With optB86b-vdW, we obtain for the (110) surface of KI in Pm-3m (15.4 Å film) an ionization energy of 5.15 eV. In experiments on KI (Fm-3m), the ionisation energy is 7 eV (approximate intrinsic photoelectric threshold, photoemission threshold).
With HSE06, we obtain for ordered Zr$_{0.5}$Ti$_{0.5}$O$_{2}$ (100) in Pmma, orthorhombic (7.8 Å slab) an ionization energy of 7.67 eV.
With PBE+D3(BJ), we obtain for cubic GaP (110) (3.8 Å slab) an ionization energy of 5.58 eV. Experimentally, it has an ionisation energy of 5.95 eV ((110) face).
With GGA-PBE, we obtain for Cd$_{2}$PI (11-20) in P3m1, trigonal (6.5 Å slab) an ionization energy of 5.30 eV.
With rev-vdW-DF2, we obtain for a sheet of Sn2BiSb3Te8 in Pm (2 layers) an ionization energy of 4.91 eV.
Calculations on ScTlS$_{2}$ (11-20) in P6$_{3}$/mmc, hexagonal (9.5 Å slab) with r²SCAN yield an ionization energy of 4.44 eV.
With GGA-PBEsol, we obtain for the (110) surface of zinc-blende BP in F-43m (11.2 Å film) an ionization energy of 5.53 eV.
With rVV10, we obtain for CuPt-ordered In$_{0.5}$Al$_{0.5}$P (11-20) in R3m, rhombohedral (16.2 Å slab) an ionization energy of 5.48 eV.
With PBE+D3(BJ), we obtain for the (11-20) surface of In2AlSbAs2 in P3m1 (4.4 Å film) an ionization energy of 5.17 eV.
Calculations on an ultrathin sheet of 2H-SnS$_{2}$ in P-3m1, trigonal (4-layer slab) with HSE06@PBE yield an ionization energy of 7.19 eV. As measured, SnS2 (P-3m1) has an ionisation energy of 6.54 eV.
With GGA-PBEsol, we obtain for Pb$_{4}$CdSTe$_{4}$ (11-20) in R3m, rhombohedral (4.4 Å slab) an ionization energy of 4.90 eV.
Calculations on an ultrathin sheet of ordered GaTe$_{0.5}$Se$_{0.5}$ (biaxially strained in-plane by +0.5%) with GGA-PBE (remark: doubtful) yield an ionization energy of 5.67 eV.
With GGA-PBE, we obtain for CdSnTe$_{3}$ (11-20) in R3m, rhombohedral (4.4 Å slab) an ionization energy of 5.04 eV.
Calculations on a sheet of Al4In2TeSe3S2 with HSE06@PBE (remark: doubtful) yield an ionization energy of 6.46 eV.
Calculations on a sheet of Sn2ZrPtS8 with GGA-PBE yield an ionization energy of 6.42 eV.
With GGA-PBEsol, we obtain for the (110) face of wakefieldite (YVO$_{4}$) (7.5 Å slab) an ionization energy of 7.50 eV.
Calculations on the (001) surface of rock-salt YN in Fm-3m (9.7 Å film) with HSE06@PBE yield an ionization energy of 3.90 eV.
With GGA-PBE, we obtain for the (0001) surface of NaMo3Se3 in P63/m (8.9 Å film) an ionization energy of 4.46 eV.
With r²SCAN, we obtain for the (001) surface of NaBH4 in P42/nmc (8.7 Å film) an ionization energy of 7.08 eV.
With HSE06, we obtain for ordered Ga$_{0.2}$Al$_{0.8}$As (100) in I-4, tetragonal (9.0 Å slab) an ionization energy of 5.28 eV.
With r²SCAN, we obtain for Nb$_{2}$O$_{5}$ (010) in Pmmn, orthorhombic (12.9 Å slab) an ionization energy of 6.09 eV. As measured, Nb2O5 (phase not stated) has an ionisation energy of 7.79 eV.
With PBE0, we obtain for an ultrathin sheet of GeBiInTe$_{4}$ (biaxially strained in-plane by +1%) (remark: doubtful) an ionization energy of 5.68 eV.
Calculations on monoclinic AlNbO$_{4}$ (100) (5.8 Å slab) with GGA-PBE yield an ionization energy of 7.48 eV.
With LDA, we obtain for an ultrathin sheet of MgSn$_{5}$O$_{6}$ in Pm, monoclinic (2-layer slab) (remark: doubtful) an ionization energy of 4.50 eV.
With GGA-PBE, we obtain for Na$_{3}$Cl$_{2}$Br (11-20) in P-6m2, hexagonal (6.0 Å slab) an ionization energy of 6.23 eV.
Calculations on CdZrN$_{2}$ (10-10) in R-3m, rhombohedral (3.8 Å slab) with GGA-PBE yield an ionization energy of 4.42 eV.
Calculations on ordered Na$_{0.5}$Li$_{0.5}$GaTe$_{2}$ (100) in I-4, tetragonal (16.9 Å slab) with HSE06@PBE yield an ionization energy of 5.81 eV.
With LDA, we obtain for an ultrathin sheet of InS in P-6m2, hexagonal (4-layer slab) an ionization energy of 6.01 eV.
Calculations on an ultrathin sheet of BiSb$_{3}$Se$_{4}$Te$_{2}$ with HSE06@PBE yield an ionization energy of 5.74 eV.
With HSE06, we obtain for an ultrathin sheet of GeBiInSe$_{4}$ an ionization energy of 6.04 eV.
With GGA-PBE, we obtain for the (010) surface of SrF2 in Pnma (5.7 Å film) an ionization energy of 7.39 eV. In the lab, SrF2 (Fm-3m) shows an ionisation energy of 10.96 eV (printed as work function, counted from valence band top).
With MS2, we obtain for ordered NaCl$_{0.5}$Br$_{0.5}$ (11-20) in R-3m, rhombohedral (10.4 Å slab) an ionization energy of 6.26 eV.